Experimentally, ZrO2 (P21/c) has a volume of 11.74 Å³/atom (diffraction). With r2SCAN, we obtain for anatase-type zirconia a volume per atom of 14.3 Å3/atom.
Calculations on Mo3B2 in Cmmm with PBEsol yield a volume per atom of 11.2 Å3/atom.
Calculations on Ga2O2Se in Cmc21 with r2SCAN+D4 yield a volume per atom of 16.4 Å3/atom.
Experimentally, AgBiS2 (P-3m1) has a volume of 22.79 Å³/atom (diffraction). Calculations on AgBiS2 in C2/c with r2SCAN yield a volume per atom of 23.4 Å3/atom.
Calculations on DyTl4 in Cmmm with r2SCAN yield a volume per atom of 27.1 Å3/atom.
Calculations on Na3TbHg2Pb2 in Fmmm with r2SCAN yield a volume per atom of 25.9 Å3/atom.
Calculations on Zr4Tc3Pt in Im-3m with r2SCAN yield a volume per atom of 17.8 Å3/atom.
With r2SCAN, we obtain for Ga4Al6Sn in Immm a volume per atom of 17.8 Å3/atom.
Calculations on CsZrBrCl6 in P-1 with r2SCAN yield a volume per atom of 34.1 Å3/atom.
Calculations on ScGe in Cmcm with r2SCAN yield a volume per atom of 19.1 Å3/atom.
With PBEsol, we obtain for Li2SrGe2 in I4/mmm a volume per atom of 21.1 Å3/atom.
With vdW-DF3-opt2, we obtain for ThAl2C2 in P-3m1 a volume per atom of 13.6 Å3/atom.
In the lab, HgS (F-43m) shows a volume of 25.05 Å³/atom (diffraction). With HSE06+D3, we obtain for β-mercury sulfide in F-43m a volume per atom of 24.9 Å3/atom.
When KCd(CO3)F (P-6m2) is measured, the volume is 14.44 Å³/atom (293 K, diffraction). Calculations on KCd(CO3)F in P-6m2 with r2SCAN yield a volume per atom of 13.9 Å3/atom.
With r2SCAN, we obtain for LaLu5RhAg3 in P4mm a volume per atom of 23.6 Å3/atom.
With r2SCAN, we obtain for Ir2BeGa in Fm-3m a volume per atom of 12.4 Å3/atom.
Calculations on Na2Ir(HF2)F4 in C2/m with r2SCAN yield a volume per atom of 12.2 Å3/atom.
Calculations on ZnInGaSe4 in I-4 with r2SCAN yield a volume per atom of 25.7 Å3/atom.
Calculations on NaOs2O5Cl2 in Amm2 with r2SCAN yield a volume per atom of 16.2 Å3/atom.
Calculations on RbAuC4 in Pmma with r2SCAN+rVV10 yield a volume per atom of 17.7 Å3/atom.
With r2SCAN, we obtain for CaPtBe in P213 a volume per atom of 19.0 Å3/atom.
Experiment gives RbAlF4 (P4/mbm) a volume of 13.84 Å³/atom (diffraction). Calculations on rubidium tetrafluoroaluminate in P4/mbm with r2SCAN yield a volume per atom of 13.7 Å3/atom.
Calculations on ZnNi4O5 in I4/m with r2SCAN yield a volume per atom of 9.2 Å3/atom.
With r2SCAN+rVV10, we obtain for K3RhH4F10 in P-1 a volume per atom of 13.6 Å3/atom.
Calculations on Pd3Bi2Te2 in P-3m1 with r2SCAN yield a volume per atom of 23.9 Å3/atom.
Calculations on tetragonal PbSnF4 in P4/nmm with HSE06 yield a volume per atom of 17.3 Å3/atom.
With r2SCAN, we obtain for PtCuSb in F-43m a volume per atom of 18.9 Å3/atom.
Experimentally, KAsF6 (R-3m) has a volume of 14.11 Å³/atom (diffraction). With r2SCAN+rVV10, we obtain for potassium hexafluoroarsenate in R-3m a volume per atom of 13.5 Å3/atom.
Calculations on YGaBr in P-3m1 with r2SCAN+rVV10 yield a volume per atom of 25.7 Å3/atom.
Calculations on ScZrH3 in R-3m with r2SCAN yield a volume per atom of 10.6 Å3/atom.
Measurements on LiBO2 (P21/c) find a volume of 9.26 Å³/atom (diffraction). Calculations on LiBO2 in P21/c with r2SCAN yield a volume per atom of 9.2 Å3/atom.
With r2SCAN, we obtain for NaAcTi2O6 in Amm2 a volume per atom of 12.0 Å3/atom.